Simulation summary

According to r2SCAN+SOC, WC-type NbN has an average DOS within approximately ±0.4 eV of the Fermi level of 0.122 states/eV per atom.
According to LAK, Ta (space group Im-3m) (+2% uniaxial strain along [001]) has a volume per atom of 19.1 Å3/atom. When unstrained Ta (Im-3m) is measured, the volume is 18.06 Å³/atom (diffraction).
According to r2SCAN, MgCdS2 (space group P-4m2) has a static k value of 7.5.
According to HSEsol+SOC, orthorhombic Ta2W3C5 (space group Amm2, #38) has an average DOS within approximately ±0.2 eV of the Fermi level of 0.393 states/eV per atom.
At the AM05 level, Ca2LaBiO6 (space group C2/m) shows a hole effective mass mh* harmonically averaged over directions of 1.534 m₀.
At the SevenNet-l3i5+D3(BJ) (machine-learned potential) level, Cd2Zn4SeS5 (space group P1) (+2% uniaxial strain along [001]) shows a volume per atom of 21.9 Å3/atom.
According to LDA, LaSbAs2O8 (space group I-4) has an electron effective mass of 0.73 m₀.
According to AM05, CrSn4 (space group Im-3m) (on the lattice of CrAl4) (remark: without LO-TO splitting) has a highest-frequency Γ mode without LO–TO splitting of 422 cm⁻¹.
According to DD-RSH-CAM, CsKNa2Te2 (space group P4mm) has a calculated minimum direct energy gap of 3.353 eV.
At the r2SCAN level, tetragonal LaTeCl (space group P4/nmm, #129) shows a volume per atom of 28.8 Å3/atom.
At the PET-OMat-S (machine-learned potential) level, hexagonal NbW4RuC6 (space group P-6m2, #187) shows a lowest zone-centre optic mode frequency (negative when imaginary) of 60.62 cm⁻¹.
According to r2SCAN, K3Sr3P2Sb (space group P-62m) has an electron effective mass of 0.18 m₀.
According to PET-OMAD-S (machine-learned potential), tetragonal TiAgZnIn (space group P4mm, #99) has a volume per atom of 16.9 Å3/atom.
At the HSE06+D3(BJ) level, Te4As3PI4 (space group P3m1) (+1.6% uniaxial strain along [1-100]) shows a calculated minimum direct energy gap of 1.429 eV.
At the PBEsol level, tetragonal K2TeCl4 (space group I4/mmm, #139) (remark: without LO-TO splitting) shows a highest-frequency Γ mode without LO–TO splitting of 259 cm⁻¹.
According to r2SCAN, rhombohedral InAl4N2P3 (space group R3m, #160) ((10-10) biaxial strain, ε = +1%) (remark: without LO-TO splitting) has a highest-frequency Γ mode without LO–TO splitting of 716 cm⁻¹.